compound; space group; system; measured; method; remark; result
Ge₂N₂O; Cmc2₁; +1% uniaxial strain along [010]; unstrained Ge2N2O (Cmc21): volume = 13.68 Å³/atom (diffraction); BEEF-vdW; -; cell volume per atom 14 A^3/atom
Al₂BaTe₄; Cccm; -; -; r2SCAN+D4; -; calculated lowest direct bandgap 2.084 eV
In₂Ti₄CO; P-3m1; -; -; PET-OMat-S (machine-learned potential); -; lowest zone-center optical phonon frequency (negative if imaginary) 64.95 cm^-1
Al₂In₂P₃As; Pmm2; -; -; DFT (r2SCAN); without LO-TO splitting; highest-frequency Γ mode without LO–TO splitting 422 cm^-1
Hg₂Cd₄S₄TeSe; P1; -; -; DFT (r2SCAN); -; calculated lowest direct bandgap 0.586 eV
BiTaNa₂O₆; R3; -1.6% biaxial strain in the (0001) plane; -; DFT (PBEsol); -; ε(0) 34
Mo5GeSi4; P4/mmm; -; -; DFT (PBEsol); doubtful; density of states N(E) averaged over approximately EF ± 0.2 eV 1.070 states/eV per atom
Ba3CaS4; Cmmm; -; -; DFT (r2SCAN); -; "lowest zone-center optical phonon frequency (negative if imaginary) 64.68 cm^-1; average lattice thermal conductivity at 300 K 3.245 W/mK; isotropic average of the lattice thermal conductivity tensor at 300 K in the absence of isotopic disorder 3.256 W/mK"
La₄S₂TeSeH₄; C2/m; -; -; PET-OMAD-S (machine-learned potential); -; "shear modulus (VRH average) 35.10 GPa; aggregate Young's modulus Y (VRH) 89.69 GPa; highest phonon frequency at q = 0 for the cell used in the calculation 964.2 cm^-1; enthalpy of mixing ΔH_mix from the P-3m1 end members La₂SSeH₂ and La₂STeH₂ 5.459 meV/atom; Poisson's ratio (Voigt–Reuss–Hill average) 0.278; polycrystalline longitudinal elastic wave velocity vl 4.338 km/s"
AlIn₅P₆; P-4m2; -; -; PET-OMat-S (machine-learned potential); -; bulk modulus B0 62 GPa
GaB₃As₂PSb; Cm; -; -; PET-OMat-S (machine-learned potential); -; E_form 0.2 eV atom⁻¹
Cd2SnGeBr8; P-1; -; -; DFT (LDA); doubtful: it includes the strain energy of another functional's geometry; E_form -1.0 eV atom⁻¹